DFT results

Crystal & Space group & Case & Theory & Remark & Result & experiment \\
\hline
BaHfO$_6$SnSr & P4/nmm & - & PBE & - & hole conductivity effective mass (directional harmonic mean) 1.266 m0 & - \\
ordered WS$_{0.75}$SeTe$_{0.25}$ & Cm & -1.6% uniaxial strain along [010] & r²SCAN+D3(BJ) & - & hole conductivity effective mass (directional harmonic mean) 0.889 m0; energy relative to the unstrained structure 3.483 meV/atom; σ (uniaxial, tension positive) -3.445 GPa & - \\
ordered Ge$_{0.2}$Si$_{0.8}$C & P3m1 & -0.5% biaxial strain in the (0001) plane & PBE+D3 & - & hole conductivity effective mass (directional harmonic mean) 0.571 m0 & - \\
ordered Ge$_{0.5}$Si$_{2.5}$N$_4$ & I-4 & -3% biaxial strain in the (001) plane & GFN1-xTB (tight binding) & doubtful & hole conductivity effective mass (directional harmonic mean) 2.367 m0 & - \\
cesium lead tribromide (CsPbBr$_3$) & Amm2 & +2.4% uniaxial strain along [010] & LDA & - & hole conductivity effective mass (directional harmonic mean) 0.205 m0 & unstrained CsPbBr3 (Pnma): hole mass = 0.26 m_e (angle-resolved photoelectron spectroscopy) \\
HgAl2S4 & I-4 & - & SCAN & - & hole conductivity effective mass (directional harmonic mean) 1.580 m0 & - \\
ordered W$_{0.25}$Mo$_{0.75}$SSe & Cm & +1.5% uniaxial strain along [001] & PBE+D3(BJ) & - & hole conductivity effective mass (directional harmonic mean) 0.782 m0; energy relative to the unstrained structure 2.467 meV/atom; σ (uniaxial, tension positive) 2.804 GPa & - \\
ordered WS$_{1.5}$Se$_{0.5}$ & Cm & - & GFN1-xTB (tight binding) & - & hole conductivity effective mass (directional harmonic mean) 0.635 m0 & - \\
Ca2BiNbO6 & I4/m & on the lattice of Sr2BiNbO6 & r²SCAN & - & hole conductivity effective mass (directional harmonic mean) 0.473 m0 & - \\
In3P2As & Pmm2 & -2% biaxial strain in the (001) plane & PBEsol & doubtful: the gap is so narrow that the bands may be inverted & hole conductivity effective mass (directional harmonic mean) 0.053 m0 & - \\
ordered Cd$_{0.5}$Zn$_{0.5}$SnO$_3$ & R3 & +1.5% biaxial strain in the (10-10) plane & LDA & doubtful & hole conductivity effective mass (directional harmonic mean) 2.465 m0; energy relative to the unstrained structure 3.358 meV/atom & - \\
Cs$_2$NiO$_2$ & I4/mmm & - & PBEsol & doubtful & hole conductivity effective mass (directional harmonic mean) 2.765 m0 & - \\